Computed values

In the lab, Sc2(SeO3)3·3H2O (R3c) shows a volume of 12.14 Å³/atom (diffraction). Within r²SCAN, Sc2(SeO3)3·3H2O (No. 161) is found to have a volume per atom of 12.2 Å³/atom.
Within r²SCAN, Y2PaNH4 (No. 160) is found to have a volume per atom of 12.4 Å³/atom.
CuCl3 (No. 2) was studied in r2SCAN+rVV10, where its volume per atom equals 23.1 Å³/atom.
NaBCl4 (I-42m) was studied in r2SCAN+rVV10, where its volume per atom equals 22.3 Å³/atom.
Within r2SCAN+rVV10, AgScS2 (P3m1) is found to have a volume per atom of 20.6 Å³/atom.
Within r²SCAN, Ca2PdTiO6 (No. 14) is found to have a volume per atom of 11.2 Å³/atom.
CsTh3S4 (No. 166) was studied in r²SCAN, where its volume per atom equals 26.8 Å³/atom.
Mg2Sn(CN2)N2 (I-4m2) was studied in HSE, where its volume per atom equals 13.8 Å³/atom.
Bi2AuGeSe5 (No. 10) was studied in r2SCAN+rVV10, where its volume per atom equals 26.9 Å³/atom.
Within r²SCAN, Sc2Au (Pnma) is found to have a volume per atom of 21.3 Å³/atom.
Li2GeTeO6 (No. 146) was studied in r²SCAN, where its volume per atom equals 10.4 Å³/atom.
Experiment gives Hf2Cu (I4/mmm) a volume of 18.64 Å³/atom (diffraction). Within r2SCAN+rVV10, Hf2Cu (No. 140) is found to have a volume per atom of 18.1 Å³/atom.
Experimentally, Rb4CdBr6 (R-3c) has a volume of 36.26 Å³/atom (diffraction). Within r2SCAN+rVV10, Rb4CdBr6 (No. 167) is found to have a volume per atom of 35.5 Å³/atom.
Within rev-vdW-DF2, Hg3HfCl6 (No. 2) is found to have a volume per atom of 26.9 Å³/atom.
Within r²SCAN, ReAl2 (No. 139) is found to have a volume per atom of 14.4 Å³/atom.
Within GGA-PBEsol, ordered Ba1.5Sr0.5Pd (No. 164) is found to have a volume per atom of 41.8 Å³/atom.